## C30H36Br2N2O4 [P-1], at 0.5 GPa
HISS results
remark: doubtful
hole eff. mass (directional harmonic avg.): 2.222 m_0

## In1 Zr2 [No. 63]
MACE-MPA-0 (machine-learned potential) results
formation energy per atom: -0.22 eV/atom

## Zr2BC [Cmcm]
r2SCAN meta-GGA results
formation energy per atom: -0.92 eV/atom

## C28H18N6 [No. 2]
HSE06+D3 results
a: 7.028 angstrom
b: 8.473 angstrom
cell parameter along the c axis: 9.915 angstrom
mass per unit volume: 1.411 g/cm3
average distance from each atom to its closest neighbor: 1.158 angstrom
lab value: a = 7.045, c = 9.768 Å (single crystal, 273 K, single-crystal X-ray diffraction, on the paper's own axes)

## Al1 Au8 Zn2 [No. 12], (100)-plane biaxial strain: -1%
HISS results
calculated energy gap: 0.00 eV

## Hf3 O8 Sn1 [No. 115]
SevenNet-l3i5 (machine-learned potential) results
formation energy per atom: -2.99 eV/atom

## Ni1 O6 Sb2 Sr1 [No. 146]
DFT (PBEsol) results
mass per unit volume: 5.749 g/cm3
average distance from each atom to its closest neighbor: 2.035 angstrom
a: 5.402 angstrom
cell parameter along the c axis: 16.66 angstrom
avg. NN distance at the Ni site (6 neighbors): 2.099 angstrom

## Ag3 Co4 [No. 139], at the lattice parameters of Ir4Ag3
DFT (PBEsol) results
average DOS within approximately ±0.2 eV of the Fermi level: 0.786 states/eV per atom
near-EF spin polarization: -58.47 %
highest spin moment of any atom: 1.775 Bohr magnetons

## TiAl3-type Pd3In [No. 139], uniaxially strained by -3% along [100]
r2SCAN meta-GGA results
cell parameter along the c axis: 7.701 angstrom
mass per unit volume: 11.28 g/cm3
average distance from each atom to its closest neighbor: 2.773 angstrom
minimum first-shell distance around Pd: 2.770 angstrom
longest Pd bond length in the first coordination shell: 2.882 angstrom
mean strain normal to the load axis: 1.271 %
lab value: unstrained Pd3In (I4/mmm): a = 4.1, c = 7.476 Å

## C16H14IN3S2 [No. 1]
B1WC results
calculated min. direct gap: 3.919 eV

## Cu5 Ni1 Pt4 [No. 123], (001)-plane biaxial strain: +1%
DFT (PBEsol) results
total energy per atom referenced to zero strain: 0.908 meV per atom
mean in-plane stress σ∥ (positive = tensile): 1.224 GPa

## Co1 Fe1 Ga2 Ir2 Zr2 [No. 115]
r2SCAN meta-GGA results
remark: doubtful
calculated energy gap: 0.00 eV

## L12 MnPt3 [Pm-3m], spins tetrahedral
AM05 results
net spin moment: 0.00 Bohr magnetons per atom
lab value: MnPt3 (Cu3Au type, Pm-3m): saturation moment per atom 1.01 μB (0 K, ordered state)

## SrRuO3 [Pnma], +3.38% shear strain between [010] and [100]
rMS-RPBEl results
calculated energy gap: 0.00 eV
lab value: unstrained SrRuO3 (Pnma): band gap 0 eV (a metal, no gap)

## In1 Sb1 [No. 187], at the lattice parameters of InBi
HSE06 hybrid DFT results
remark: doubtful: it relaxed to a cell whose proportions differ from the given one's by over 8%
average DOS within approximately ±0.2 eV of the Fermi level: 0.456 states/eV per atom
average vF: 11.71 10⁵ m/s

## As3 Ga1 In4 Sb2 [No. 8]
PET-OMAD-S (machine-learned potential) results
remark: without LO-TO splitting
ω_max(Γ): 235 cm-1